First-principles data

Compound; Symmetry; System; Functional; Remark; Result; measured
Zr₃Cu; P4/mmm, #123; -; HSE06; doubtful; mean Fermi velocity ⟨v_F⟩ 3.150 10⁵ m/s; -
HfZrSnS₆; Cm, #8; -; r2SCAN+rVV10; -; "calculated density 4.669 g/cc; mean nearest-neighbour (NN) spacing 2.532 Å; a-axis lattice constant 13.39 Å; b 3.648 Å; cell length c 8.749 Å; angle β between the conventional lattice vectors a and c 104.9 deg"; -
SrPdMg; P-6m2; on the lattice of SrPdIn; PBEsol; -; "resistivity–mean free path product in the basal plane 14.69 10⁻¹⁶ Ω m²; ρ_0 × λ (∥ c) 23.24 10⁻¹⁶ Ω m²"; -
PdNiF₆; R3̄, #148; +1.5% shear strain between [0001] and [11-20]; MACE-MPA-0 (machine-learned potential); -; "energy relative to the unstrained structure 0.443 meV/atom; shearing stress (τ) 0.735 GPa"; -
CdZnGeO₄; Imma, #74; on the lattice of CdZnSnO4; evGW0@PBEsol; -; calculated electronic band gap 1.41 eV; -
CaSiF6; Fm-3m; -; r2SCAN-L; doubtful; harmonic mean of the directional hole effective masses 4.951 mₑ; -
W₃Ir; Pm3̄n, #223; -; r²SCAN; -; average volume per atom 15.5 Å³ per atom; -
CdAl4As4S; R3m; +1.5% biaxial strain in the (0001) plane, other dimensions held; HSE06; -; calculated electronic band gap 2.28 eV; -
HfNbCr4; F-43m; -; LDA; -; DOS near E_F (about ±0.2 eV) 0.676 states/eV per atom; -
Mg₂Hg₂ZnS₅; R3m, #160; -2.25% biaxial strain in the (11-20) plane; r²SCAN; -; "energy relative to the unstrained structure 6.861 meV/atom; mean in-plane stress σ_∥ (positive = tensile) -2.059 GPa"; -
GeBr₂; P2₁2₁2₁, #19; -; LDA; -; average volume per atom 27.5 Å³ per atom; GeBr2 (P21/c): volume = 30.49 Å³/atom (diffraction)
AgBi3S6; P-1; +1.6% uniaxial strain along [010]; PET-OMat-S (machine-learned potential); -; "energy relative to the unstrained structure 1.165 meV/atom; σ_uniaxial (tensile > 0) 0.946 GPa"; -
SrTiPt₂Ga; I4̄m2, #119; -; PET-MAD-S 1.6 (machine-learned potential); -; average volume per atom 20.2 Å³ per atom; -
ZrSe₃; P2₁/m, #11; -1.5% biaxial strain in the (001) plane; rVV10; -; "DOS near E_F (about ±0.2 eV) 0.105 states/eV per atom; energy relative to the unstrained structure 4.289 meV/atom; mean in-plane stress σ_∥ (positive = tensile) -1.830 GPa"; -
Ga₂CS; I4̄2d, #122; -; PBEsol; -; "lowest zone-center optical phonon frequency (negative if imaginary) 112.2 cm-1; orientationally averaged electronic relative permittivity ε_r,∞ 7.992; static refractive index n(0) averaged over directions 2.827; extraordinary minus ordinary refractive index -0.104"; -
Te₄As₃PI₄; P3m1, #156; -; rVV10; -; lowest zone-center optical phonon frequency (negative if imaginary) 59.04 cm-1; -
MgTiRhGa; F4̄3m, #216; -; LDA; -; "harmonic mean of the directional hole effective masses 0.910 mₑ; G_H 56.38 GPa; VRH-averaged elastic modulus E 150.9 GPa; second-order elastic constant C11 182.3 GPa; second-order elastic constant C12 141.8 GPa"; -
WTiZrSnS₈; P1̄, #2; -; r²SCAN; -; average volume per atom 22.2 Å³ per atom; -
Si₃H₁₂GaN; R3m, #160; -; PBEsol+D3(BJ); doubtful; harmonic mean of the directional hole effective masses 2.774 mₑ; -
Cs₄AuCuAs₂; C2/m, #12; at 8 GPa; PBEsol+D3; -; average volume per atom 26.1 Å³ per atom; -
Mg₂SiTe₄; I4̄2m, #121; -; PET-MAD-S 1.6+D3(BJ) (machine-learned potential); -; average volume per atom 33.7 Å³ per atom; -
InAlPAs; R3m, #160; -0.5% biaxial strain in the (0001) plane; PET-MAD-S 1.6 (machine-learned potential); -; "energy relative to the unstrained structure 0.514 meV/atom; mean in-plane stress σ_∥ (positive = tensile) -0.699 GPa"; -
SnGeSi₆; Pm, #6; -; LDA; -; "highest Γ-point phonon frequency of the simulation cell 501.4 cm-1; mixing enthalpy with respect to Pmm2 GeSi₃ and Pmm2 SnSi₃ 9.305 meV/atom"; -
CoCuSn₄; P4/mmm, #123; -; HSE06; without LO-TO splitting; highest optical phonon frequency at Γ 189 cm-1; -
Hf₅Pd; P4/mmm, #123; -; LDA; -; enthalpy of formation -0.23 eV atom⁻¹; -
LaTaN₂O; Ima2, #46; -; r2SCAN-L; -; harmonic mean of the directional hole effective masses 1.569 mₑ; -
ScZnAg₂; P4mm, #99; -; PBEsol; -; "second-order elastic constant C13 88.89 GPa; second-order elastic constant C33 123.7 GPa; second-order elastic constant C44 54.78 GPa; isotropically averaged Drude plasma energy 4.600 eV; in-plane Drude plasma frequency 4.614 eV; ω_p ∥ c 4.570 eV"; -
ZnHgTi₂O₆; R3, #146; +1.2% uniaxial strain along [0001]; r2SCAN+D3(BJ); -; "orientationally averaged electronic relative permittivity ε_r,∞ 5.816; static refractive index n(0) averaged over directions 2.412; extraordinary minus ordinary refractive index -0.176"; -
Rb₄AuI₂Cl; P2/m, #10; on the lattice of Cs4AuI2Cl; r²SCAN; -; "lowest zone-center optical phonon frequency (negative if imaginary) 25.91 cm-1; orientationally averaged electronic relative permittivity ε_r,∞ 2.554; static refractive index n(0) averaged over directions 1.598"; -
Mg₄SnC₂Sb; P6̄m2, #187; -; HSE06; -; DOS near E_F (about ±0.2 eV) 0.473 states/eV per atom; -
CaLaRhNi; Amm2; -; LDA; -; enthalpy of formation -0.40 eV atom⁻¹; -
Cs2KOBr; P4/mmm; -; vdW-DF3-opt1; without LO-TO splitting; highest optical phonon frequency at Γ 251 cm-1; -